DFT results

DFT (PBE) run on Ba3ZrPbSnO9 (Amm2) finished: volume = 15 Å³ per atom
GLLB-SC run on BaZrO2Cl2 (P4mm), at 8 gigapascals (remark: doubtful) finished: hole mass (harmonic mean over directions) = 1.956 m_e
DFT (PBE) run on SnSi4C5 (I-4m2), +1.12% shear strain between [110] and [001] finished: mean distance to the nearest neighbour = 1.930 Å, shortest distance from Sn to its first shell of neighbours = 2.131 Å, longest distance from Sn to its first shell of neighbours = 2.140 Å
DFT (PBEsol) run on 6H-Ba4Ta2O9 (P63/m), (0001)-plane biaxial strain: +1.2% finished: lowest optical phonon at the zone centre (negative if imaginary) = 37.78 cm⁻¹
PET-OMat-S (machine-learned potential) run on geikielite (MgTiO3) finished: shear modulus (Hill average) = 83.30 GPa, Young's modulus (Hill average) = 212.8 GPa, elastic constant C11 = 309.5 GPa, elastic constant C12 = 130.6 GPa, elastic constant C13 = 81.74 GPa, elastic constant C33 = 246.0 GPa
DFT (PBEsol) run on ordered Sc0.25In0.25Al0.25Ga0.25N (Imma), (010)-plane biaxial strain: -0.8% (remark: doubtful: the k-points may have missed a band edge, or a crossing of bands) finished: hole mass (harmonic mean over directions) = 0.635 m_e
PET-OMAD-S (machine-learned potential) run on SiC (P63mc), (0001)-plane biaxial strain: +0.8% finished: volume = 10 Å³ per atom; vs experimental value: unstrained SiC (R3m): volume = 10.33 Å³/atom (diffraction)
PBE+D3(BJ) run on Ta3WS8 (Imm2), biaxially strained by +2.4% in the (010) plane, cell otherwise fixed finished: energy relative to the unstrained cell = 17.10 meV/atom, mean in-plane stress, positive in tension = 6.105 GPa
MACE-MPA-0 (machine-learned potential) run on GaBPSb (R3m) finished: shear modulus (Hill average) = 18.77 GPa, Young's modulus (Hill average) = 50.34 GPa, elastic constant C11 = 134.6 GPa, elastic constant C12 = 70.18 GPa, elastic constant C13 = 19.28 GPa, elastic constant C33 = 56.87 GPa
DFT (PBEsol) run on CdSnO2 (I4mm) finished: shear modulus (Hill average) = 21.37 GPa, Young's modulus (Hill average) = 59.16 GPa, elastic constant C11 = 98.61 GPa, elastic constant C12 = 93.70 GPa, elastic constant C13 = 54.31 GPa
PBE+D3(BJ) run on VSSe (P-6m2), (0001)-plane biaxial strain: +2% finished: lattice constant a = 3.280 Å, lattice constant c = 11.79 Å, density = 4.895 g/cm³, mean distance to the nearest neighbour = 2.430 Å, shortest distance from S to its first shell of neighbours = 2.382 Å, longest distance from S to its first shell of neighbours = 2.382 Å
DFT (PBEsol) run on ordered MgSn0.5Ge0.5N2 (Pc), -2% uniaxial strain parallel to [001] finished: lattice constant a = 5.312 Å, lattice constant b = 5.748 Å, lattice constant c = 8.411 Å, density = 4.833 g/cm³, mean distance to the nearest neighbour = 1.936 Å, shortest distance from Mg to its first shell of neighbours = 2.037 Å
DFT (PBEsol) run on La3Fe2AlO9 (Cmmm) finished: volume = 11 Å³ per atom
DFT (PBE) run on Pb2HfSnS6 (Pmm2) finished: computed band gap = 0.2 eV
DFT (PBE) run on InGa3Al2N6 (P3m1), -2.4% biaxial strain in the (0001) plane finished: lattice constant a = 3.165 Å, lattice constant c = 16.08 Å, density = 5.500 g/cm³, mean distance to the nearest neighbour = 1.938 Å, shortest distance from N to its first shell of neighbours = 1.896 Å, longest distance from N to its first shell of neighbours = 2.189 Å
DFT (PBE) run on Nb3Mo2N5 (C2/m) finished: density = 8.464 g/cm³, mean distance to the nearest neighbour = 2.138 Å, lattice constant a = 9.831 Å, lattice constant b = 4.334 Å, lattice constant c = 6.924 Å, β of the conventional cell = 134.0 °
DFT (LDA) run on Rb5AgTe3 (P-62m), at 4 gigapascals finished: electron effective mass = 0.19 electron masses
PET-OMat-S (machine-learned potential) run on NbAlC2 (P3m1) (remark: doubtful) finished: lowest optical phonon at the zone centre (negative if imaginary) = 122.1 cm⁻¹
MACE-MPA-0 (machine-learned potential) run on ZrTe (P-6m2), (0001)-plane biaxial strain: +0.75% finished: energy relative to the unstrained cell = 1.241 meV/atom, mean in-plane stress, positive in tension = 1.118 GPa
DFT (PBE) run on Al6N5P (P3m1), (0001)-plane biaxial strain: +2% finished: computed band gap = 0.0 eV
DFT (r2SCAN) run on LuAl3O6 (R3) (remark: doubtful) finished: hole mass (harmonic mean over directions) = 2.410 m_e
DFT (PBE) run on BiSb3Se2Te4, freestanding sheet finished: electron affinity = 4.3 eV
DFT (LDA) run on rutile GeO2 (P42/mnm), -1% uniaxial strain parallel to [001] finished: electron effective mass = 0.25 electron masses
DFT (LDA) run on ZrNbN2 (P3m1) finished: density = 6.443 g/cm³, mean distance to the nearest neighbour = 2.024 Å, lattice constant a = 3.283 Å, lattice constant c = 5.857 Å, mean distance from the Zr site to its 4 nearest neighbours = 2.106 Å
SevenNet-l3i5 (machine-learned potential) run on PtNi3GeSi3 (Pm), -3% uniaxial strain parallel to [001] finished: volume = 13 Å³ per atom
DFT (PBEsol) run on Al3PAs2 (Imm2), +1% uniaxial strain along [010] finished: lowest optical phonon at the zone centre (negative if imaginary) = 93.00 cm⁻¹, mean electronic relative permittivity = 9.121, long-wavelength refractive index (mean over directions) = 3.020
DFT (PBE) run on NaCu7O4 (C2/m), +3% shear strain between [010] and [001] finished: computed band gap = 0.8 eV
DFT (PBE) run on ZnIn2Te4 (Fd-3m) finished: computed band gap = 0.0 eV; vs experimental value: ZnIn2Te4 (β, chalcopyrite type): band gap = 1.4 eV
PBEsol+D3(BJ) run on Li6MgF8 (Fm-3m), (110)-plane biaxial strain: +2% finished: computed smallest direct gap = 8.142 eV
SCAN run on Ta6AgAl (Pm-3), +0.75% biaxial strain in the (001) plane finished: density of states within about 0.2 eV of the Fermi level = 1.272 states/eV per atom
DFT (PBEsol) run on KYS2 (R-3m), +1.5% uniaxial strain along [11-20] finished: hole mass (harmonic mean over directions) = 0.560 m_e, energy relative to the unstrained cell = 1.319 meV/atom, uniaxial stress, positive in tension = 1.164 GPa
DFT (PBEsol) run on ordered Sn0.1Ge0.1Si0.8C (Pm), +1.8% shear, axes [001] and [010] finished: mean distance to the nearest neighbour = 1.897 Å, shortest distance from C to its first shell of neighbours = 1.852 Å, longest distance from C to its first shell of neighbours = 2.136 Å